Calculated properties

crystal  space group  system  theory  calculated band gap [eV]  measured
Cd4SnS6  Cc  -  DFT-HSE06  2.24  -
cubic Fe₇Co  No. 229  biaxially strained by +2% in the (001) plane  AM05  0.00  -
Nb3VSe8  P3m1  -  DFT (LDA)  0.00  -
rhombohedral Bi₂Te₃  No. 166  -  GW (G0W0@PBE)  0.46  band gap = 0.15 eV (rhombohedral tetradymite, spectroscopy)